Calculated properties

As measured, Ba2GdSbO6 (Fm-3m) has a band gap of 4.46 eV (UV-Vis reflectance). HSE06 predicts that Ba2GdSbO6 (R-3) has a theoretical smallest valence-to-conduction band separation at the same k-point of 5.66 eV and a theoretical fundamental gap including spin–orbit effects of 5.64 eV.